DFT results

Within r2SCAN+D3(BJ), PtSeS (space group P3m1) is found to have a lattice parameter a of 3.642 Å, a c-axis lattice parameter of 5.131 Å, a calculated density of 8.626 g/cm3, an average distance from each atom to its closest neighbor of 2.441 Å and an average nearest-neighbor distance around Se (CN = 3) of 2.484 Å. Experimentally, AuAl2 (Fm-3m) has a = 6.01 Å (fluorite type) and a density of 7.71 g/cm³ (fcc, X-ray density from lattice constant). fluorite-type gold dialuminide was studied in DFT-PBEsol, where its lattice parameter a equals 6.001 Å, its calculated density equals 7.711 g/cm3, its average distance from each atom to its closest neighbor equals 2.599 Å and its average nearest-neighbor distance around Al (CN = 4) equals 2.599 Å. the Sc-Au-Tl compound Sc2AuTl (space group P4/mmm) was studied in DFT-r2SCAN, where its lattice parameter a equals 3.442 Å, its c-axis lattice parameter equals 7.166 Å, its calculated density equals 9.606 g/cm3, its average distance from each atom to its closest neighbor equals 2.979 Å and its average nearest-neighbor distance around Tl (CN = 14) equals 3.277 Å. Within DFT-r2SCAN, LaCoSi3 (space group I4mm) is found to have a lattice parameter a of 4.166 Å, a c-axis lattice parameter of 9.637 Å, a calculated density of 5.602 g/cm3, an average distance from each atom to its closest neighbor of 2.438 Å and an average nearest-neighbor distance for silicon atoms of 2.289 Å. Within DFT-PBEsol, ordered MnAl0.5In0.5 (space group P4/mmm) is found to have a lattice parameter a of 3.957 Å, a c-axis lattice parameter of 3.728 Å, a calculated density of 7.158 g/cm3, an average distance from each atom to its closest neighbor of 2.718 Å and an average nearest-neighbor distance around In (CN = 12) of 2.745 Å. As measured, MgSiP2 (I-42d) has a = 5.72, c = 10.11 Å and a density of 2.296 g/cm³ (chalcopyrite, X-ray). chalcopyrite magnesium silicon diphosphide was studied in DFT-HSE06, where its lattice parameter a equals 5.711 Å, its c-axis lattice parameter equals 10.17 Å, its calculated density equals 2.290 g/cm3, its average distance from each atom to its closest neighbor equals 2.320 Å and its average nearest-neighbor distance around P (CN = 4) equals 2.394 Å. MnCoPtAl (space group F-43m) was studied in DFT-PBEsol, where its lattice parameter a equals 5.911 Å, its calculated density equals 10.80 g/cm3, its average distance from each atom to its closest neighbor equals 2.560 Å and its average nearest-neighbor distance around Al (CN = 8) equals 2.560 Å. Experiment gives NbS2 (rhombohedral, R3m) a density of 4.4 g/cm³ (298 K). niobium(IV) sulfide (NbS2) (space group P6_3mc) was studied in r2SCAN+D3(BJ), where its lattice parameter a equals 3.365 Å, its c-axis lattice parameter equals 11.92 Å, its calculated density equals 4.460 g/cm3, its average distance from each atom to its closest neighbor equals 2.471 Å and its average nearest-neighbor distance around S (CN = 3) equals 2.471 Å. In the lab, PtGe2 (Pnnm) shows a = 5.779, b = 6.197, c = 2.914 Å (diffraction, on the paper's own axes). Within DFT-r2SCAN, platinum digermanide (PtGe2) (space group Pnnm) is found to have a lattice parameter a of 5.769 Å, a b-axis lattice constant of 6.219 Å, a c-axis lattice parameter of 2.963 Å, a calculated density of 10.63 g/cm3, an average distance from each atom to its closest neighbor of 2.505 Å and an average nearest-neighbor distance around Pt (CN = 6) of 2.536 Å. Within DFT-r2SCAN, the Y-Pt-Al compound Y2PtAl (space group Amm2) is found to have a lattice parameter a of 4.329 Å, a b-axis lattice constant of 3.962 Å, a c-axis lattice parameter of 10.94 Å, a calculated density of 7.075 g/cm3, an average distance from each atom to its closest neighbor of 2.846 Å and an average nearest-neighbor distance around Pt (CN = 2) of 2.645 Å. Within DFT-PBEsol, the Y-Ru-Ni compound YRu3Ni2 (space group P6/mmm) is found to have a lattice parameter a of 5.025 Å, a c-axis lattice parameter of 4.111 Å, a calculated density of 9.409 g/cm3, an average distance from each atom to its closest neighbor of 2.579 Å and an average nearest-neighbor distance around Ru (CN = 8) of 2.514 Å. Within DFT-r2SCAN, HfZr6In (space group P-6m2) is found to have a lattice parameter a of 6.405 Å, a c-axis lattice parameter of 5.157 Å, a calculated density of 7.618 g/cm3, an average distance from each atom to its closest neighbor of 3.155 Å and an average nearest-neighbor distance around Zr (CN = 12) of 3.191 Å.